Simulation summary

Within MACE-MPA-0 (machine-learned potential), MgCd₂S₂Se in P3m1, #156 is found to have an atomic volume of 27 Å3/atom.

Within GGA-PBEsol, cesium hexaiodostannate double perovskite (+2% axial strain in the [001] direction) is found to have an atomic volume of 43 Å3/atom. When unstrained Cs2SnI6 (Fm-3m) is measured, the volume is 43.67 Å³/atom (293 K, diffraction).